Computed values

With DFT-r2SCAN, we obtain for NiSi2 (Fm-3m) (+2.4% biaxial strain in the (001) plane) a calculated band gap of 0.0 eV.
With DFT-PBE, we obtain for a two-dimensional (2D) nanosheet of Ge2SSe3 an electronic density of states near the Fermi level (within about 0.2 eV) of 0.215 states/eV per atom.
Calculations on BiHf2KO6 (Fm-3m) with DFT-r2SCAN yield an average volume per atom of 14 Å^3/atom.
With GLLB-SC, we obtain for CdMgS2 (R-3m) (-0.8% uniaxial deformation along [11-20]) (remark: doubtful) an average electron effective mass of 0.33 mₑ.
With GFN1-xTB (tight binding), we obtain for NbS3SeW (P3m1) an electronic density of states near the Fermi level (within about 0.2 eV) of 0.744 states/eV per atom, a G_H of 19.52 GPa, a VRH-averaged elastic modulus E of 52.25 GPa, an elastic stiffness constant C11 of 133.7 GPa, an elastic stiffness constant C12 of 39.98 GPa and an elastic stiffness constant C13 of 15.14 GPa.
Calculations on Mn2O9Sr3Zr (P63/mmc) with PBE+U yield a formation enthalpy of -2.9 eV/atom.
Calculations on cubic O3SrTi (Pm-3m) (+4.5% (001) biaxial strain, out-of-plane dimension fixed) with GW (G0W0 from PBE) yield a calculated minimum direct energy gap of 3.364 eV. As measured, unstrained O3SrTi (Pm-3m) has a smallest direct gap of 3.85 eV (spectroscopic ellipsometry at room temperature).
Calculations on Al2NP (P3m1) (-2.25% biaxial strain in the (10-10) plane) with DFT-r2SCAN yield a strain energy per atom of 12.89 meV/atom and a ⟨σ_∥⟩ (tension positive) of -6.202 GPa.
Calculations on D022 Al3Nb (I4/mmm) (under 6 GPa) with DFT-PBE yield an average volume per atom of 15 Å^3/atom.
With PET-OMAD-S (machine-learned potential), we obtain for N3Sc2Y (I4/mmm) an elastic stiffness constant C44 of 143.0 GPa, a Poisson's ratio ν_H in the Hill approximation of 0.185, a polycrystalline longitudinal elastic wave velocity v_l of 8.700 km s⁻¹, a transverse elastic wave velocity in the polycrystal of 5.410 km s⁻¹ and an elastic Debye temperature θ_D of 769.4 K.
Calculations on HfZr5N6 (P-6m2) with PET-OMat-S (machine-learned potential) yield a formation enthalpy of -1.8 eV/atom.
Calculations on SiSn3 (P3m1) with TPSS (remark: doubtful) yield an average volume per atom of 32 Å^3/atom.
Calculations on Ag2Ca2O10V3 (I4/mmm) with PBE+U yield a total magnetic moment per atom of 0.1 Bohr magnetons per atom.
With GFN1-xTB (tight binding), we obtain for CoNi3Si8 (P4/mmm) (biaxially strained by +1% in the (001) plane) a strain energy per atom of 0.773 meV/atom and a ⟨σ_∥⟩ (tension positive) of 0.854 GPa.
Calculations on NbO4Si (Cmmm) with DFT-PBE yield an electronic density of states near the Fermi level (within about 0.2 eV) of 0.197 states/eV per atom.
Calculations on Cd2Cu2N (P4/mmm) (under 3 GPa) with AM05 yield an electronic density of states near the Fermi level (within about 0.2 eV) of 0.353 states/eV per atom.
Calculations on Heusler MgNi2Sn with DFT-PBEsol yield an electronic density of states near the Fermi level (within about 0.2 eV) of 0.495 states/eV per atom, a Fermi-surface average of v_F of 6.522 10⁵ m/s, a G_H of 53.80 GPa, a VRH-averaged elastic modulus E of 141.8 GPa, an elastic stiffness constant C11 of 163.6 GPa and an elastic stiffness constant C12 of 113.0 GPa.
Calculations on PbSSeZn (P3m1) (under 6 GPa) with GLLB-SC yield a calculated minimum direct energy gap of 1.773 eV.
With PET-OMat-S (machine-learned potential), we obtain for CoSiV (F-43m) a lowest optical-branch frequency at the BZ center (negative for an imaginary mode) of 295.8 cm^-1.
With DFT-PBE, we obtain for HfN4Nb2Ta (C2/m) (-1% uniaxial deformation along [100]) a cell parameter a of 10.30 Å, a b-axis lattice constant of 3.153 Å, a unit-cell parameter c of 5.509 Å, a ρ of 11.31 g/cm³, a ⟨d_NN⟩ of 2.186 Å and a min. N–1NN distance of 2.159 Å.
With PET-OMAD-S (machine-learned potential), we obtain for AsGa2N3Sb2 (Cm) a compression modulus of 35 GPa.
Calculations on Al4SSeTe2 (P3m1) (under 8 GPa) with MACE-MPA-0+D3(BJ) (machine-learned potential) (remark: without LO-TO splitting) yield a highest phonon wavenumber at q = 0 (without LO–TO splitting) of 473 cm^-1.
With DFT-PBEsol, we obtain for NaIF2 (R-3m) a cell parameter a of 6.063 Å, a unit-cell parameter c of 8.505 Å, a ρ of 3.457 g/cm³ and a ⟨d_NN⟩ of 2.109 Å.
Calculations on CoIrSi8V2 (R3m) with PET-OMat-S (machine-learned potential) yield a G_H of 61.95 GPa, a VRH-averaged elastic modulus E of 162.0 GPa, an elastic stiffness constant C11 of 190.2 GPa, an elastic stiffness constant C12 of 122.8 GPa, an elastic stiffness constant C13 of 88.36 GPa and an elastic stiffness constant C33 of 292.2 GPa.
Calculations on MoS8Ta2W (P3m1) (under 3 GPa) with rev-vdW-DF2 yield an average volume per atom of 18 Å^3/atom.
With GLLB-SC, we obtain for BaCaO6Ti2 (P4/mmm) (biaxially strained by +3% in the (110) plane) an average electron effective mass of 0.79 mₑ.
Calculations on Bi2Se3 (Pnma) (under 1.5 GPa) with r²SCAN+rVV10 yield an average electron effective mass of 0.32 mₑ. Experiment gives Bi2Se3 (trigonal, R-3m) at ambient pressure an electron mass of 0.15 m_e (density-of-states).
With DFT (LDA), we obtain for CFKO3Zn (P-6m2) a formation enthalpy of -2.0 eV/atom.
Calculations on DyY (P-6m2) (+0.8% uniaxial deformation along [0001]) with DFT (LDA) yield an electronic density of states near the Fermi level (within about 0.2 eV) of 5.893 states/eV per atom, a Fermi-surface average of v_F of 0.769 10⁵ m/s, a spin polarization ratio near the Fermi energy of -72.95 %, a highest spin magnetic moment among all atomic sites of 4.602 μB, a strain energy per atom of 0.478 meV/atom and an axial stress under uniaxial loading (tensile positive) of 0.557 GPa.
Calculations on zinc blende CuI with PBEsol+D3(BJ) yield an average volume per atom of 26 Å^3/atom. When it is measured, the volume is 27.74 Å³/atom (diffraction).
With DFT-PBE, we obtain for a two-dimensional (2D) nanosheet of NiO a total magnetic moment per atom of 0.5 Bohr magnetons per atom.
Calculations on BaBi4Mg4Sr (P-3m1) (+1.2% uniaxial deformation along [1-100]) with MACE-MPA-0+D3(BJ) (machine-learned potential) yield an average volume per atom of 32 Å^3/atom.